First-principles data

At the r²SCAN level, Au2CuAgGe8P8 (space group P2) (remark: doubtful: the cell and its end members may not have kept one structure) shows a mixing enthalpy with respect to P2/c AuAgGe4P4 and P2/c AuCuGe4P4 of 1.250 meV per atom.

At the PBEsol level, the (11-20) surface of NiCu3Al6 (space group P3m1) (6.1 Å film) shows a N(E) within ~0.2 eV of EF of 0.341 states/eV per atom.

At the r2SCAN+rVV10 level, an Al-on-In substitution (AlIn) (next to 2 As and 2 P) in triclinic In2Ga5P6As (space group P1, #1) (1 of 4 replaced) shows an energy of substitution of -0.80 eV.

At the PBEsol level, monoclinic MgCoGa2 (space group P2_1/c, #14) shows a N(E) within ~0.4 eV of EF of 0.386 states/eV per atom, a modulus of rigidity (Hill average) of 58.94 GPa, an isotropic Young's modulus in the Voigt–Reuss–Hill (VRH) scheme of 148.3 GPa, a VRH Poisson's ratio of 0.258, a polycrystalline longitudinal elastic wave velocity vl of 5.373 km s⁻¹ and a polycrystalline transverse sound velocity of 3.067 km s⁻¹.

At the PBEsol level, the (0001) surface of Ca4Pd2Au (space group R-3m) (8.1 Å film) shows a surface energy γ of 0.54 J/m2.

According to MACE-MPA-0 (machine-learned potential), trigonal Y3ZnAl2 (space group P-3m1, #164) (remark: without LO-TO splitting) has a maximum zone-center phonon frequency (no LO-TO splitting) of 237 cm^-1.

At the HSE06+D3 level, trigonal Mg2Ga2S5 (space group P-3m1, #164) shows a conduction-band effective mass of 0.24 m_0.

At the PET-OMat-S (machine-learned potential) level, neutral antisite Sc on the Sr sublattice (ScSr) (site 2 of 2) in trigonal Sr3ScTa2O9 (space group P-3m1, #164) (30-atom simulation cell, with respect to the elemental phases) shows an E_form of 2.30 eV.

According to PBEsol, the (001) surface of Au2Ag8In (space group C2/m) (6.2 Å film) has a surface energy γ of 1.26 J/m2.

According to r²SCAN, an Y-on-Sr substitution (YSr) (12-fold site) in monoclinic Sr3Zn2Sn2 (space group C2/m, #12) (1 of 15 replaced) has an energy of substitution of 0.11 eV.

At the LDA level, Cs2RbAg3As2 (space group R-3m) shows a mixing enthalpy with respect to R-3m Cs3Ag3As2 and R-3m Rb3Ag3As2 of 24.37 meV per atom.

At the rVV10 level, tetragonal Hf3Te2 (space group I4/mmm, #139) shows a lattice constant a of 3.724 Å and a lattice constant c of 18.48 Å. In experiments on it, a = 3.684, c = 17.901 Å (cell quoted from ICSD entry 75936).

According to PET-MAD-S 1.6 (machine-learned potential), the (110) surface of MgZrPd2 (space group Fm-3m) (9.2 Å film) has a surface energy γ of 1.35 J/m2.

According to PET-OMat-S (machine-learned potential), a hexagonal Co5Ni(10-10) slab (space group P-62m, #189) (11.1 Å slab) has a surface energy γ of 2.61 J/m2.

According to r²SCAN, a hexagonal CsMo3S3(10-10) slab (space group P6_3/m, #176) (8.0 Å slab) has a surface energy γ of 0.18 J/m2.

At the r2SCAN+D3(BJ) level, a nanosheet of rhombohedral ordered Hf0.75Ti0.25Te2 (space group R-3m, #166) (3-layer-thick film) shows a cleaving energy of 0.34 J/m2.